With DFT-PBE, we obtain for a (001) slab of cubic NiH (nickel monohydride) (Fm-3m) (9.3 Å thick film) a film thickness (nucleus to nucleus) of 7.769 Å and a minimum nearest-neighbour distance of 1.776 Å.

With MACE-MPA-0 (machine-learned potential), we obtain for rhombohedral ScZnInO4 (R3m) a V/N of 13 Å³ per atom.

With HSE06@PBE, we obtain for the hexagonal YTeCl (11-20) surface (P63mc) (6.4 Å thick film) a calculated E_gap of 2.6 eV.

With PBE+D3(BJ), we obtain for In4Se3S (Cm) a calculated min. direct gap of 0.410 eV.

With DFT-PBE, we obtain for cubic ordered Sc0.25Al0.75N (Pm-3m) a Debye temperature ΘD from the average sound velocity of 1048 K.

Calculations on the trigonal NbRu3Al2 (10-10) surface (P-3m1) (3.8 Å thick film) with DFT-PBE yield a mean NN distance of 2.531 Å, a film thickness (nucleus to nucleus) of 2.441 Å and a minimum nearest-neighbour distance of 2.483 Å.

Calculations on a Ga-for-Al substitution in tetragonal Pt2CuAl (P4/mmm) (1 out of 8) with DFT-PBE yield an electronic density of states near the Fermi level (within about 0.4 eV) of 0.226 states/eV per atom.

Calculations on the WC-type niobium(III) nitride (11-20) surface (P-6m2) (7.4 Å thick film) with DFT-PBE yield an electronic density of states near the Fermi level (within about 0.2 eV) of 0.574 states/eV per atom.

Calculations on a Nb-for-Ti substitution in rhombohedral ordered Hf0.5Ti0.5Si (R-3m) (1 out of 8) with DFT-PBEsol yield a substitutional energy of 0.4 eV.

Calculations on L12 scandium trialuminide (Pm-3m) with WC yield an electronic density of states near the Fermi level (within about 0.2 eV) of 0.327 states/eV per atom and a Fermi velocity averaged over the Fermi surface of 7.170 10⁵ m/s.

With DFT-r2SCAN, we obtain for the rhombohedral NiCu3 (11-20) surface (R-3m) (4.9 Å thick film) a calculated E_gap of 0.0 eV. In experiments on bulk Cu0.75Ni0.25 (alloy, Fm-3m), the band gap is 0 eV (metallic, no gap).

With DFT-PBE, we obtain for the rhombohedral BaHgO2 (11-20) surface (R-3m) (4.2 Å thick film) an E_surf of 0.3 J m-2.

With PET-OMat-S (machine-learned potential), we obtain for MnP-type platinum monogermanide a V/N of 17 Å³ per atom. When it is measured, the volume is 16.14 Å³/atom (diffraction).

Calculations on a neutral Al vacancy (site 1 of 4) in InGa3Al2P2As4 (P1) (24-atom cell) with DFT-PBEsol (remark: doubtful) yield a net magnetic moment of the simulation cell (spin only) of 0.453 μB and a largest atomic spin magnetic moment of 0.064 μB.

Calculations on a nanosheet of hexagonal ZrS2 (zirconium disulphide) (P63mc) (2 monolayers) with HSE06@PBE yield a calculated E_gap of 2.0 eV. As measured, ZrS2 (P-3m1) has a band gap of 1.68 eV (n-type).

With DFT-r2SCAN, we obtain for monoclinic In5AlP2As4 (Pm) a unit-cell edge length a of 7.313 Å, a length of lattice vector b of 4.211 Å and a lattice parameter c of 10.33 Å.

Calculations on brookite (titanium(IV) oxide) with DFT-PBE yield a V/N of 11 Å³ per atom. When TiO2 (Pbca) is measured, the volume is 10.72 Å³/atom (diffraction).

Calculations on the zinc-blende boron monoarsenide (110) surface (11.8 Å thick film) with PBE+D3(BJ) yield an electron affinity of 4.9 eV.

Calculations on rhombohedral GeSb2S2Te2 (R3m) with rVV10 yield a calculated min. direct gap of 0.715 eV.

With DFT-PBEsol, we obtain for the (010) surface of SnGe (Imm2) (7.2 Å film, hydrogen-capped) (remark: doubtful: the gap is so narrow that the bands may be crossed or inverted) a calculated E_gap of 0.0 eV.

Calculations on the tetragonal lanthanum orthovanadate (100) surface (7.5 Å thick film) with DFT-PBE yield an ionization potential (IP) of 7.0 eV.

Calculations on a neutral vacancy on the Pa sublattice in tetragonal PaBr4 (protactinium(IV) bromide) (I41/amd) (supercell size: 30 atoms) with DFT-r2SCAN yield a net magnetic moment of the simulation cell (spin only) of 1 μB and a largest atomic spin magnetic moment of 0.740 μB.

Calculations on cubic ordered In0.25Ga0.75Sb (P-43m) with DFT-PBE yield a V/N of 32 Å³ per atom.

Calculations on a Cl-for-S substitution in cubic Cs4SnS4 (P-43m) (1 out of 16) with DFT-PBE yield a net magnetic moment of the simulation cell (spin only) of 0.999 μB and a largest atomic spin magnetic moment of 0.208 μB.